{"compound": "Al4 In3 N8 Sc1", "space_group": "C2", "system": "neutral Sc antisite on the In site (Sc_In) (site 2 of 2), simulation box of 32 atoms", "method": "DFT-LDA", "theoretical width of the largest electronic gap close to EF [eV]": 2.205, "theoretical electronic gap between occupied and empty levels [eV]": 2.205}
{"compound": "N6 Zn1", "space_group": "P1", "system": "Ni on the Zn site (Ni_Zn), 1 of 4 replaced", "method": "hybrid DFT (HSE06)", "theoretical width of the largest electronic gap close to EF [eV]": 3.634, "theoretical electronic gap between occupied and empty levels [eV]": 3.634, "net spin magnetization integrated over the cell [Bohr magnetons]": 2, "largest single-site spin moment (m_max) [Bohr magnetons]": 1.673}
{"compound": "Br2 Cl4 Rb2 Ti1", "space_group": "I4/mmm", "system": "Se on the Cl site (Se_Cl), 1 of 16 replaced", "method": "N12-SX", "theoretical width of the largest electronic gap close to EF [eV]": 1.822, "theoretical electronic gap between occupied and empty levels [eV]": 1.822, "net spin magnetization integrated over the cell [Bohr magnetons]": 1, "largest single-site spin moment (m_max) [Bohr magnetons]": 0.543}
{"compound": "ZrCuSiAs-type LaZnAsO", "experiment": "band gap = 1.5 eV (tetragonal ZrCuSiAs-type, quoted from earlier work)", "method": "hybrid DFT (HSE06)", "theoretical width of the largest electronic gap close to EF [eV]": 1.348, "theoretical electronic gap between occupied and empty levels [eV]": 1.348}
{"compound": "thortveitite-type scandium pyrogermanate", "system": "As on the Sc site (As_Sc), 1 of 6 replaced", "method": "HSEsol", "theoretical width of the largest electronic gap close to EF [eV]": 5.218, "theoretical electronic gap between occupied and empty levels [eV]": 5.218}
{"compound": "Al1 As4 In3", "space_group": "I-42m", "system": "neutral As antisite on the Al site (As_Al), simulation box of 40 atoms", "method": "DFT (r2SCAN)", "theoretical width of the largest electronic gap close to EF [eV]": 0.476, "theoretical electronic gap between occupied and empty levels [eV]": 0.476}
{"compound": "lanthanum disilicate", "space_group": "P1", "method": "AM05", "theoretical width of the largest electronic gap close to EF [eV]": 4.377, "theoretical electronic gap between occupied and empty levels [eV]": 4.377}
{"compound": "As1 Ga3 In2 P4", "space_group": "Cm", "system": "neutral P monovacancy (V_P) (next to 2 Ga and 2 In), simulation box of 30 atoms", "method": "hybrid DFT (HSE06)", "theoretical width of the largest electronic gap close to EF [eV]": 1.009, "theoretical electronic gap between occupied and empty levels [eV]": 0.000}
{"compound": "Ga1 In1 S3", "space_group": "P6_1", "system": "Zn on the Ga site (Zn_Ga), 1 of 6 replaced", "experiment": "undoped Ga1 In1 S3 (P61): band gap = 2.73 eV (imaging spectroscopic ellipsometry)", "method": "hybrid DFT (HSE06)", "theoretical width of the largest electronic gap close to EF [eV]": 2.970, "theoretical electronic gap between occupied and empty levels [eV]": 0.000}
{"compound": "K3In2Br5", "space_group": "I4/mmm", "system": "neutral In-on-K antisite (site 1 of 2), 30-atom cell", "method": "HSE03", "theoretical width of the largest electronic gap close to EF [eV]": 2.194, "theoretical electronic gap between occupied and empty levels [eV]": 2.194}
{"compound": "Al1 Rb1 S2", "space_group": "Ama2", "system": "neutral interstitial Rb (Rb_i), simulation box of 48 atoms", "method": "hybrid DFT (HSE06)", "theoretical width of the largest electronic gap close to EF [eV]": 4.134, "theoretical electronic gap between occupied and empty levels [eV]": 0.000}
{"compound": "Ag1 C2 N2 Na1", "space_group": "R-3m", "method": "PBE0-1/3", "theoretical width of the largest electronic gap close to EF [eV]": 5.133, "theoretical electronic gap between occupied and empty levels [eV]": 5.133}
{"compound": "Cd3 Se1 Te5 Zn3", "space_group": "P3m1", "method": "HSE06@PBE", "theoretical width of the largest electronic gap close to EF [eV]": 0.989, "theoretical electronic gap between occupied and empty levels [eV]": 0.989}
{"compound": "Ac1 Br1 F1 I1", "system": "two-dimensional crystal", "method": "DFT (r2SCAN)", "theoretical width of the largest electronic gap close to EF [eV]": 4.191, "theoretical electronic gap between occupied and empty levels [eV]": 4.191}
{"compound": "Mg2 Pb4 S5 Se1", "space_group": "Pmm2", "system": "F on the S site (F_S) (site 3 of 5), 1 of 20 replaced", "method": "hybrid DFT (HSE06)", "theoretical width of the largest electronic gap close to EF [eV]": 1.024, "theoretical electronic gap between occupied and empty levels [eV]": 0.000}
{"compound": "CsCr5S8", "space_group": "C2/m", "system": "neutral He interstitial, 28-atom cell", "method": "DFT (r2SCAN)", "remark": "not the ground state", "theoretical width of the largest electronic gap close to EF [eV]": 0.924, "theoretical electronic gap between occupied and empty levels [eV]": 0.924}
{"compound": "B1 Cr1 F6 In1", "space_group": "P1", "method": "hybrid DFT (HSE06)", "theoretical width of the largest electronic gap close to EF [eV]": 3.734, "theoretical electronic gap between occupied and empty levels [eV]": 3.734, "largest single-site spin moment (m_max) [Bohr magnetons]": 3.690}
{"compound": "yttrium orthovanadate", "space_group": "I4_1/amd", "system": "Nb on the vanadium site (Nb_V), 1 of 6 replaced", "experiment": "undoped YVO4 (I41/amd): band gap = 3.8 eV", "method": "DFT (PBEsol)", "theoretical width of the largest electronic gap close to EF [eV]": 3.001, "theoretical electronic gap between occupied and empty levels [eV]": 3.001}
{"compound": "S1 Se1 Te2 W2", "space_group": "P3m1", "system": "As on the S site (As_S), 1 of 4 replaced", "method": "LAK", "theoretical width of the largest electronic gap close to EF [eV]": 0.386, "theoretical electronic gap between occupied and empty levels [eV]": 0.000}
{"compound": "CaSc4NiO8", "space_group": "R3m", "system": "F substituting for O (next to 1 Ni and 3 Sc), 1 in 16", "method": "RS-DDH", "theoretical width of the largest electronic gap close to EF [eV]": 2.857, "theoretical electronic gap between occupied and empty levels [eV]": 2.857, "net spin magnetization integrated over the cell [Bohr magnetons]": 3, "largest single-site spin moment (m_max) [Bohr magnetons]": 1.730}
{"compound": "H6 Mg2 Sr1", "space_group": "P4/mmm", "system": "neutral H monovacancy (V_H) (site 3 of 3), simulation box of 72 atoms", "method": "hybrid DFT (HSE06)", "theoretical width of the largest electronic gap close to EF [eV]": 1.703, "theoretical electronic gap between occupied and empty levels [eV]": 1.437, "net spin magnetization integrated over the cell [Bohr magnetons]": 1, "largest single-site spin moment (m_max) [Bohr magnetons]": 0.033}
{"compound": "Cl6 K1 Mg1 Sb1", "space_group": "P312", "system": "Ge on the Sb site (Ge_Sb), x_Ge = 25%", "method": "optB86b-vdW", "theoretical width of the largest electronic gap close to EF [eV]": 2.322, "theoretical electronic gap between occupied and empty levels [eV]": 0.245}
{"compound": "chalcopyrite copper aluminum diselenide", "system": "Te on the Al site (Te_Al), x_Te = 10%", "experiment": "undoped CuAlSe2 (I-42d): band gap = 2.67 eV (direct)", "method": "DFT (PBEsol)", "theoretical width of the largest electronic gap close to EF [eV]": 0.614, "theoretical electronic gap between occupied and empty levels [eV]": 0.116}
{"compound": "Ca1 Cu2 O4", "space_group": "I4_1/a", "system": "Sr on the Ca site (Sr_Ca), 1 of 4 replaced", "method": "hybrid DFT (HSE06)", "theoretical width of the largest electronic gap close to EF [eV]": 2.188, "theoretical electronic gap between occupied and empty levels [eV]": 2.188}